According to r²SCAN, intermetallic FeNi<sub>2</sub> [Immm, No. 71] has a V/N of 10.9 A^3/atom.
According to r²SCAN, the lanthanum vanadium nitride LaVN<sub>2</sub> [I-42d, No. 122] has a V/N of 14.2 A^3/atom.
According to HSE, K1 Na8 O3 S9 V3 [Cc, No. 9] has a V/N of 22.1 A^3/atom.
According to r2SCAN+rVV10, As1 Mg3 P1 [P3m1, No. 156] has a V/N of 20.1 A^3/atom.
According to vdW-DF3-opt2, Ge3 La2 S2 Se3 Te5 [Pmn2<sub>1</sub>, No. 31] has a V/N of 26.9 A^3/atom.
At the r²SCAN level, the silver beryllium tin sulfide Ag<sub>2</sub>BeSnS<sub>4</sub> [I-42m, No. 121] shows a V/N of 21.1 A^3/atom.
According to r2SCAN+rVV10, the tin oxide SnO [P31c, No. 159] has a V/N of 18.9 A^3/atom. In experiments on SnO (P4/nmm), the volume is 17.46 Å³/atom (diffraction).
According to r²SCAN, the chromium boride CrB<sub>3</sub> [R-3m, No. 166] has a V/N of 7.4 A^3/atom.
According to r2SCAN+rVV10, monazite-type CaSO4 [P21/c] has a V/N of 11.6 A^3/atom. In the lab, CaSO4 (Cmcm) shows a volume of 12.71 Å³/atom (diffraction).
At the HSE06+D3 level, Cl2 O1 W1 [C2/m, No. 12] shows a V/N of 18.4 A^3/atom.
At the r2SCAN+rVV10 level, the mercury cadmium zinc sulfide Hg<sub>2</sub>CdZnS<sub>4</sub> [I-42m, No. 121] shows a V/N of 23.7 A^3/atom.
According to r2SCAN+rVV10, ordered BeTe<sub>0.5</sub>Se<sub>0.5</sub> [Pna2<sub>1</sub>, No. 33] has a V/N of 19.6 A^3/atom.
According to GGA-PBEsol, intermetallic Y<sub>4</sub>MgAg<sub>3</sub> [Im-3m, No. 229] has a V/N of 23.7 A^3/atom.
At the HSEsol level, Ge15Si3Se28S8 [C2] shows a V/N of 25.9 A^3/atom.
At the r2SCAN+rVV10 level, ordered Mg<sub>2.75</sub>Hg<sub>0.25</sub>As<sub>2</sub> [C2, No. 5] shows a V/N of 23.6 A^3/atom.
At the r²SCAN level, Al2TiO5 [P-1] (no spin) shows a V/N of 10.2 A^3/atom.